Task: estimate the DFT-PBEsol result for ordered Sr0.5Ba0.5ZrO3 (P4/mmm, no. 123).
Answer: ΔH_f -3.39 eV per atom

Task: estimate the revPBE result for intermetallic CoZn (P-6m2, no. 187) (+2.25% biaxial strain in the (0001) plane) (remark: doubtful).
Answer: ΔE vs. the undeformed cell 10.55 meV per atom

Task: estimate the GFN1-xTB (tight binding) result for the indium gallium aluminum arsenide InGaAlAs3 (P3m1, no. 156) (remark: without LO-TO splitting).
Answer: top zone-centre optical mode 341 cm^-1

Task: estimate the PET-MAD-S 1.6 (machine-learned potential) result for Cu3S2Se (P3m1, no. 156).
Answer: ΔH_f -0.26 eV per atom

Q: What does PET-MAD-S 1.6 (machine-learned potential) give for Tl2As2SnS6 (P-3)?
A: The V/N is 26.1 Å³ per atom.
Measurements on it find a volume of 25.17 Å³/atom (diffraction).

Q: What does PW91 give for HfTaNbC3 (P-3m1) (P-3m1 order with 33% unlike pairs) (remark: doubtful: it includes the strain energy of another functional's geometry)?
A: The ΔH_f is -0.83 eV per atom.

Task: estimate the DFT-r2SCAN result for ordered Mg0.75Zn0.25O (Pm-3m, no. 221).
Answer: V/N 9.4 Å³ per atom

Task: estimate the DFT-PBEsol result for ordered KTa0.5Nb0.5O3 (P4/mmm, no. 123).
Answer: V/N 12.7 Å³ per atom

Task: estimate the EAM (force field) result for intermetallic TaWCo6 (P-6m2, no. 187).
Answer: elastic modulus C11 127.7 GPa, elastic modulus C12 388.2 GPa, elastic modulus C13 144.2 GPa, elastic modulus C33 355.1 GPa and elastic modulus C44 47.18 GPa

Task: estimate the DFT-r2SCAN result for ordered Hf0.25Zr0.75O2 (I4/mmm, no. 139).
Answer: ΔH_f -3.70 eV per atom

Task: estimate the DFT-PBEsol result for ordered Mg0.5Zn0.5SnO3 (Pm, no. 6) (+1.5% uniaxial strain along [010]).
Answer: ΔE vs. the undeformed cell 0.616 meV per atom and σ (uniaxial, tension positive) 1.233 GPa

Task: estimate the DFT-PBE result for intermetallic TiNbRu4Al2 (R-3m, no. 166).
Answer: B_0 220 GPa